DFT results

Calculations on Rb2GeClBr5 in I4mm with PET-OMat-S (machine-learned potential) yield a volume of 34 Å³/atom.

Calculations on Pt7Fe2Mn5 in P4/mmm with hybrid DFT (HSE06) (remark: not the ground state) yield a volume of 15 Å³/atom.

Calculations on Pt2K2RbCsTe4 in C2 (-0.5% equibiaxial strain in (010)) with hybrid DFT (HSE06) yield a volume of 35 Å³/atom.

Calculations on CoTlF3 in P4/mmm with DFT (r2SCAN) yield a volume of 14 Å³/atom.

Calculations on AlV3 in Pm-3n with BEEF-vdW yield a volume of 14 Å³/atom.

Calculations on Cd5BeS2Te4 in P3m1 with PET-OMat-S (machine-learned potential) yield a volume of 31 Å³/atom.

Calculations on Al7Ti in Fm-3m (+2% equibiaxial strain in (001)) with OFR2 yield a volume of 16 Å³/atom.

Calculations on HfRhGa in Pnma with DFT (PBEsol) yield a volume of 16 Å³/atom.

Calculations on ZnHgS2 in P3m1 (at 2 GPa) with DFT (r2SCAN) yield a volume of 22 Å³/atom.

With hybrid DFT (HSE06), we obtain for PtIrLaSi2 in P4/nmm a volume of 18 Å³/atom.

With DFT (PBEsol), we obtain for W4N3 in Cmmm a volume of 11 Å³/atom.

Calculations on AlAuV2 in I4/mmm with DFT (PBEsol) yield a volume of 14 Å³/atom.

With MACE-MPA-0 (machine-learned potential), we obtain for rhombohedral barium titanium oxide in R3m a volume of 13 Å³/atom. When it is measured, the volume is 12.85 Å³/atom (diffraction).

With r2SCAN+rVV10, we obtain for NiIr2W3 in P4/mmm a volume of 14 Å³/atom.

Calculations on FeMnS3 in P21/m with DFT (PBEsol) yield a volume of 14 Å³/atom.

With PET-OMat-S+D3(BJ) (machine-learned potential), we obtain for HgLaSbS in R-3m a volume of 28 Å³/atom.

Calculations on n-butane (C4H10) with HSE06+D3 yield a volume of 8 Å³/atom.

Calculations on tetragonal strontium stannate (-1.5% equibiaxial strain in (001)) with DFT (r2SCAN) yield a volume of 13 Å³/atom. In experiments on unstrained SrSnO3 (Pnma), the volume is 13.13 Å³/atom (diffraction).

Calculations on ScTi2Cr3 in P4/mmm with SevenNet-l3i5 (machine-learned potential) (remark: not the ground state) yield a volume of 15 Å³/atom.

With DFT (PBEsol), we obtain for Ru5Nb3Ti2 in P4/mmm a volume of 15 Å³/atom.

Calculations on Fe2Co5Ni5 in C2/m with EAM (force field) yield a volume of 11 Å³/atom.

Calculations on AgPt in Pmmn with mBEEF yield a volume of 16 Å³/atom.

With rev-vdW-DF2, we obtain for AuAgS in C2/c a volume of 22 Å³/atom.

With DFT (PBEsol), we obtain for As2S2Se in Immm a volume of 21 Å³/atom.

Calculations on ZrTa2Sr3O9 in P-3m1 with revTPSS yield a volume of 14 Å³/atom.

With PET-OMat-S+D3(BJ) (machine-learned potential), we obtain for Os4Si3Ge3 in C222 a volume of 15 Å³/atom.

Calculations on Hg3BiI3 in Pm (-3% uniaxial strain along [010]) with PET-MAD-S 1.6 (machine-learned potential) yield a volume of 39 Å³/atom.

Calculations on Al2GaP3 in P3m1 (under uniaxial strain of -1.6% in the [0001] direction) with MACE-MPA-0 (machine-learned potential) yield a volume of 21 Å³/atom.

Calculations on AgPt3 in Pmm2 with DFT (r2SCAN) yield a volume of 16 Å³/atom. Measurements on AgPt3 (Pm-3m) find a volume of 14.83 Å³/atom (diffraction).

Calculations on Zr3O in R-3c (+2% equibiaxial strain in (11-20)) with DFT (r2SCAN) yield a volume of 18 Å³/atom. In the lab, unstrained Zr3O (R-3c) shows a volume of 17.83 Å³/atom (diffraction).

With SevenNet-0+D3(BJ) (machine-learned potential), we obtain for V2Cu6S4TeSe3 in Cm (-0.5% equibiaxial strain in (001)) a volume of 20 Å³/atom.

Calculations on AlB2N2P in P3m1 with PET-MAD-S 1.6 (machine-learned potential) yield a volume of 9 Å³/atom.